Calculations on ZnRuY2C (#123) (-2% biaxial strain in the (100) plane) with optPBE-vdW yield an electronic DOS in a window of about ±0.2 eV centered on the Fermi energy of 0.327 states/eV per atom, a total energy per atom referenced to zero strain of 16.44 meV atom⁻¹ and a half-trace of the in-plane stress tensor (compression negative) of -7.106 GPa.
With rVV10, we obtain for monoclinic tetrabromomethane (#15) (at 4 GPa) (remark: without LO-TO splitting) a maximum zone-center phonon frequency (no LO-TO splitting) of 618 cm-1.
Calculations on InAlCs2C4O12 (#2) with DFT (r2SCAN) (remark: doubtful: two programs disagree under PBEsol) yield a harmonic mean of the directional hole effective masses of 4.925 m0.
Calculations on Si2H4O2SSe (#7) (at 3 GPa) with HSE06+D3 yield a calculated lowest direct band-gap energy E_dir of 4.625 eV and a harmonic mean of the directional hole effective masses of 2.110 m0.
Calculations on Bi2MgO4 (#12) (on the lattice of CdBi2O4) with PBEsol+D3(BJ) yield a harmonic mean of the directional hole effective masses of 1.180 m0.
Calculations on MgZn2HgSe4 (Aem2) with hybrid DFT (HSE06) yield an enthalpy of formation of -0.9 eV atom⁻¹.
Calculations on Zn2Cd3Se4Te (#160) with Stillinger-Weber (force field) yield a cell volume per atom of 27 Å3/atom.
With DFT (PBEsol), we obtain for SnGe2SiO8 (#65) an electron effective mass m* of 0.25 m0.
Calculations on GaAu3Eu (#107) with MACE-MPA-0 (machine-learned potential) (remark: doubtful: it relaxed to a cell whose proportions differ from the given one's by over 8%) yield a B_0 of 67 GPa.
With DFT (PBEsol), we obtain for Mg2SrSb2O8 (#148) (+2.25% biaxial strain in the (0001) plane) a calculated lowest direct band-gap energy E_dir of 1.757 eV.
With DFT (PBEsol), we obtain for NaC (disodium acetylide) (#187) a cell volume per atom of 13 Å3/atom. In the lab, NaC (I41/acd) shows a volume of 18.12 Å³/atom (diffraction).
Calculations on MgMnRu4Ga2 (P4/mmm) with DFT (PBEsol) yield an electronic DOS in a window of about ±0.2 eV centered on the Fermi energy of 0.832 states/eV per atom, an electron spin polarization in an energy window around E_F of 7.90 %, a largest on-site spin moment of 2.480 μ_B, a MAE (positive for easy axis) of 0.015 meV atom⁻¹, a magnetocrystalline anisotropy energy density (positive for an easy axis) of 0.180 MJ/m³ and an atomic orbital magnetic moment (most magnetic element) of 0.029 μ_B.